Computed values

| crystal | space group | system | functional | result | expt. |
|---|---|---|---|---|---|
| Er-211 (BaEr2CuO5) | - | - | PBE+D3 | formation enthalpy -2.80 eV atom⁻¹ | - |
| cubic GaV4S8 | - | - | DFT-PBEsol | average volume per atom 16.5 Å³ per atom | volume 17.34 Å³/atom (diffraction) |
| marcasite FeTe2 | #58 | - | MS2 | net magnetization 0.00 μB per atom | - |
| stibnite-type Bi2S3 | - | geometry optimized at the r²SCAN+rVV10 level | r2SCAN0 | calculated smallest direct gap 2.79 eV | Bi2S3 (Pnma): smallest direct gap 1.7 eV (electrodeposited film) |
| Cs2ZnGe3Te8 | P212121 | - | rev-vdW-DF2 | lattice constant a 8.183 Å; lattice constant b 13.067 Å; lattice parameter c 18.866 Å | a = 8.134, b = 13.114, c = 18.826 Å (293 K, diffraction, on the paper's own axes) |
| CeB6 | #221 | - | AM05 | average volume per atom 9.8 Å³ per atom | volume 10.11 Å³/atom (100 K, diffraction) |
| inverse spinel NiFe2O4 | Imma | - | DFT-PBE | K_0 173 GPa | NiFe2O4 (Fd-3m): bulk modulus 198.2 GPa |
| hexagonal La2O3 | #164 | - | vdW-DF2, Reuss's bound, as under hydrostatic pressure | K_0 103 GPa | bulk modulus 113 GPa (A-type hexagonal) |
| Cr3C2 | Pnma | - | vdW-DF-cx | K_0 343 GPa | bulk modulus 292 GPa (powder, synchrotron XRD in a diamond anvil cell to 44.5 GPa) |
| chalcopyrite ZnGeP2 | - | - | r2SCAN0 | formation enthalpy -0.32 eV atom⁻¹ | formation enthalpy -96.7 kJ/mol, or -0.251 eV/atom |
| Cs2HfF6 | #164 | - | r2SCAN, harmonic | top Γ-point phonon frequency ν_max with the long-range dipole-dipole (LO-TO) correction 581 cm⁻¹ | - |
| Ba2BiInSe5 | #36 | geometry optimized at the r²SCAN+rVV10 level | mBJ | calculated band gap 1.68 eV | band gap 1.4 eV |